Simulation summary

1. Sn5GePb4 in Imm2: PET-MAD-S 1.6 (machine-learned potential) (remark: without LO-TO splitting) ω_max(Γ) 198 1/cm
2. rock-salt CsCl: r2SCAN+D4 (remark: without LO-TO splitting) ω_max(Γ) 103 1/cm; vs expt.: CsCl (Pm-3m): highest zone-centre phonon = 101 cm⁻¹ (film, far-infrared transmission)
3. B2 CsBr, -1.2% biaxial strain in the (110) plane: PET-OMAD-S (machine-learned potential) (remark: without LO-TO splitting) ω_max(Γ) 76 1/cm; vs expt.: unstrained CsBr (Pm-3m): highest zone-centre phonon = 76.39 cm⁻¹ (measured phonon dispersion)
4. Al6AsSb5 in P3m1: SevenNet-0 (machine-learned potential) (remark: without LO-TO splitting) ω_max(Γ) 306 1/cm